## Rb2LiMoF6 [Fm-3m], keeping the K2LiMoF6 lattice
PET-OMat-S (machine-learned potential) results
remark: without LO-TO splitting
top zone-centre optical mode: 511 cm^-1

## NaCsTe [F-43m]
rSCAN results
average volume per atom: 48.9 Å3/atom

## GeO2 [Pbca], on the lattice of TiO2
r²SCAN results
remark: without LO-TO splitting
top zone-centre optical mode: 738 cm^-1
experiment: unstrained GeO2 (rutile, P42/mnm): highest zone-centre phonon 870 cm⁻¹ (single crystal, nonpolarized backscattering Raman)

## SrNaN [I4mm]
r²SCAN results
direction-averaged hole mass mh (harmonic mean): 0.688 m_e

## CoPt4 [I4/mmm]
WC results
density of states within about 0.4 eV of the Fermi energy: 1.322 states/eV per atom
spin polarisation near the Fermi level: -15.35 %
largest atomic spin magnetic moment: 1.997 μ_B

## Ca2CdTe2S [Immm]
PBEsol results
remark: without LO-TO splitting
top zone-centre optical mode: 237 cm^-1

## Mg3HfTi2N6 [C2/m]
PBEsol results
remark: doubtful
ε(0): 403.5

## cadmium orthogermanate (Cd2GeO4) [I-42m]
PBEsol results
Debye temperature from elastic constants: 235.1 K

## ZrMoTi2Si4 [Pm]
PBEsol results
K0: 170 GPa

## ordered InTe0.5Se0.5 [Cm]
optB88-vdW results
remark: doubtful: it relaxed to a cell whose proportions differ from the given one's by over 8%; without LO-TO splitting
top zone-centre optical mode: 192 cm^-1

## K2AsF5 [I4mm]
PBEsol results
computed minimum direct band gap: 5.141 eV

## Hf2TiTe3H6 [Cm]
r²SCAN results
theoretical density: 8.222 g cm⁻³
mean nearest-neighbour (NN) spacing: 2.188 Å
lattice parameter a: 6.095 Å
unit-cell edge length b: 10.62 Å
lattice parameter c: 5.359 Å
β (conventional cell): 112.5 deg